DFT results

DFT-HSE06 run on MgAgZn2 (I4/mmm) finished: calculated bandgap energy = 0.00 eV
HSE12s run on C2 Ge1 Si2 Sn1 (P3m1) finished: calculated bandgap energy = 0.00 eV
DFT (LDA) run on CuGa2AsSe2 (I-4m2), on the lattice of CuGa2AsTe2 finished: calculated bandgap energy = 0.00 eV
MS2 run on CdY2Ag (P4/mmm) finished: calculated bandgap energy = 0.00 eV
DFT-PBEsol run on Ba1 Co1 Rh1 Sb2 (I-4m2) finished: calculated bandgap energy = 0.00 eV
OFR2 run on full-Heusler TiNi2Sn finished: calculated bandgap energy = 0.00 eV [measured: band gap 0 eV (Heusler, a metal, no gap)]
DFT-PBEsol run on TlBr2I (P63/mmc) finished: calculated bandgap energy = 1.62 eV
AM05 run on Al1 Cu1 Hf1 (P4/nmm) finished: calculated bandgap energy = 0.00 eV
r2SCAN+D3(BJ) run on Al1 As4 Ga3 Mg4 O4 (P1) finished: calculated bandgap energy = 1.52 eV
r2SCAN+D3(BJ) run on Al1 K1 O8 Se2 (C2/m) finished: calculated bandgap energy = 4.26 eV
PBEsol+D3(BJ) run on CuCl3 (C2/m), -2.4% uniaxial strain along [001] finished: calculated bandgap energy = 0.00 eV
OFR2 run on Ag2 Mg1 Sr1 Zn2 (P-3m1) finished: calculated bandgap energy = 0.00 eV
DFT-PBEsol run on Hf1 N2 V1 (P-6) finished: calculated bandgap energy = 0.00 eV
PBEsol+DMFT run on Al1 Mn1 (P4/mmm), pressure: 5 GPa finished: calculated bandgap energy = 0.00 eV
DFT-HSE06 run on Cd1 Mg1 S1 Se2 Zn1 (Cc) finished: calculated bandgap energy = 2.68 eV
optB86b-vdW run on Ga1 Sb1, (001) biaxial strain, ε = -2% finished: calculated bandgap energy = 0.00 eV [measured: unstrained Ga1 Sb1 (zincblende, F-43m): band gap 0.81 eV (4 K)]